Simulation summary

At the DFT (LDA) level, Ti3InN (Cmmm) shows a mean atomic volume of 14.5 Å³/atom. At the DFT-HSE06 level, LiYC (F-43m, no. 216) shows a calculated VBM–CBM gap of 1.45 eV. According to DFT-r2SCAN, Mg2HgZn3S6 (P3m1, no. 156) has a calculated VBM–CBM gap of 1.49 eV. At the DFT (LDA) level, Sc3Si (Pm-3m, no. 221) shows a mean atomic volume of 18.5 Å³/atom. At the PET-OMat-S (machine-learned potential) level, CaPdO3 (R-3, no. 148) shows an elastic modulus C44 of 68.39 GPa, a ν (Hill average) of 0.318, a longitudinal sound velocity v_l (polycrystalline) of 6.264 km/s, a transverse elastic wave velocity in the polycrystal of 3.238 km/s and a θ_D^el of 460.2 K. At the DFT-HSE06 level, Ba3Sr3O2S4 (Cm) shows a highest zone-center phonon frequency of the computed cell of 329.4 1/cm and an alloy formation enthalpy from the P-3m1 parent compounds Ba3OS2 and Sr3OS2 of 18.26 meV per atom. At the WC level, MgHfIrZn (F-43m, no. 216) shows an electronic density of states near the Fermi level (within about 0.2 eV) of 0.554 states/eV per atom and an average Fermi velocity of 4.877 10⁵ m/s. According to DFT-HSE06, BaSn2 (P63/mmc) has an E_f of -0.60 eV/atom. According to DFT-r2SCAN, Ti2IrN (R-3m, no. 166) has a density ρ of 10.17 g/cm^3, a mean nearest-neighbour (NN) spacing of 2.232 Å, a cell parameter a of 2.922 Å, a unit-cell parameter c of 20.01 Å and an average Ir-site bond length (12 nearest neighbors) of 2.822 Å. At the DFT-r2SCAN level, WGe2 (I4/mmm, no. 139) (+1% uniaxial strain along [110]) shows a cell parameter a of 3.338 Å, a unit-cell parameter c of 8.164 Å, a density ρ of 12.01 g/cm^3, a mean nearest-neighbour (NN) spacing of 2.665 Å, a d_min(W–first shell) of 2.696 Å and a longest W–neighbour distance in the first coordination sphere of 2.757 Å. As measured, WGe2 (β, MoSi2 type, I4/mmm) has a = 3.32, c = 8.192 Å (synthesised at high pressure). As measured, unstrained WGe2 (MoSi2 type, I4/mmm) has a density of 12.1 g/cm³ (X-ray density, Ge-rich limit of homogeneity range, X-ray powder diffraction). At the LDA+U level, CdCo2O3 (P3m1, no. 156) (remark: not the ground state) shows a total magnetic moment per atom of 1.00 μB per atom. According to DFT-PBEsol, TiTe (I41md) has a mean atomic volume of 20.5 Å³/atom. As measured, TiTe (P63/mmc) has a volume of 20.34 Å³/atom (diffraction). According to DFT-PBEsol, BeCd2Te3 (Cmc2_1, no. 36) (remark: without LO-TO splitting) has a highest-frequency Γ mode without LO–TO splitting of 450 1/cm. At the DFT (LDA) level, TlAl3P4 (P3m1) shows a hole eff. mass (directional harmonic avg.) of 0.264 m₀, a Voigt–Reuss–Hill shear modulus of 41.11 GPa, a VRH Young's modulus of 105.3 GPa, an elastic modulus C11 of 139.7 GPa and an elastic modulus C12 of 55.50 GPa. At the AM05 level, Co2NiGe2 (R3m, no. 160) (+0.8% uniaxial strain along [11-20]) shows an electronic density of states near the Fermi level (within about 0.2 eV) of 0.510 states/eV per atom. According to HISS+SOC, AlRuPdIn (F-43m, no. 216) has an electronic density of states near the Fermi level (within about 0.2 eV) of 0.292 states/eV per atom and an average Fermi velocity of 6.046 10⁵ m/s.